Formula, Symmetry, Method, Remark, Computed E_g [eV], expt.
Cl6KRb3Tl2, C2/m, hybrid DFT (HSE06), -, 4.91, -
Au4P10Pb, R3m, hybrid DFT (HSE06), -, 0.66, -
Cu4FeLi3O8, C2/m, hybrid DFT (HSE06), -, 0.00, -
AlO3Pu, Pm-3m, hybrid DFT (HSE06), -, 2.64, -
Ca3CuZn8, R3m, DFT (r2SCAN), -, 0.00, -
SnGe2F8, C2/m, hybrid DFT (HSE06), -, 4.68, -
Au2BiEr5, I4/mcm, DFT (r2SCAN), 4f levels left out, 0.00, -
C2GaLiO6, R-3, hybrid DFT (HSE06), -, 5.87, -
Hf7O16Zr, I-4m2, hybrid DFT (HSE06), -, 6.23, -
AuRbS3Si, C2/m, hybrid DFT (HSE06), -, 2.69, -
Tl4Dy3ErS8, R-3m, hybrid DFT (HSE06), 4f levels left out, 2.00, -
BiMo2S2, P21/m, hybrid DFT (HSE06), -, 0.00, -
Li3Mn3NiO8, P-1, hybrid DFT (HSE06), -, 2.00, -
C16H16, P21/c, hybrid DFT (HSE06), -, 3.26, -
Zr2Ti3Ir, P63/mmc, DFT (r2SCAN), -, 0.00, -
Ag2Mg6Ni, P-62m, DFT (r2SCAN), -, 0.00, -
Se, Cc, hybrid DFT (HSE06), -, 2.16, "Se (hexagonal, P3121): band gap = 1.77 eV"
MnOF, Imma, hybrid DFT (HSE06), -, 3.26, -
Cl3O2Rb8, C2/m, hybrid DFT (HSE06), -, 0.00, -
Eu(OH)Br·2H2O, P4/nmm, hybrid DFT (HSE06), -, 3.37, -
Ag2InMnSe4, I-4, hybrid DFT (HSE06), -, 0.00, -
Ag2BiSbSe4, Imma, hybrid DFT (HSE06), -, 0.66, -
Ga2MgSe4, R-3m, hybrid DFT (HSE06), -, 1.26, "band gap = 2.2 eV (290 K, optical absorption)"
GaReSi, P4/nmm, hybrid DFT (HSE06), -, 0.71, -
BiLiSTh, P4/nmm, hybrid DFT (HSE06), -, 0.55, -
MoO(AsO4), P4/n, hybrid DFT (HSE06), -, 2.81, -
CaSi2, P4332, hybrid DFT (HSE06), -, 0.00, "CaSi2 (Cc type, tetragonal): band gap = 0 eV (a metal, no gap)"
Na8CmSi6O18, R-3m, hybrid DFT (HSE06), -, 1.41, -
Br8Fe2KPd, Cm, hybrid DFT (HSE06), -, 1.41, -
NdAlGe2O7, P21/c, hybrid DFT (HSE06), 4f levels left out, 5.37, -
GaH2PS4, P1, hybrid DFT (HSE06), -, 3.41, -
Ba4Mg, Cmme, DFT (r2SCAN), -, 0.00, -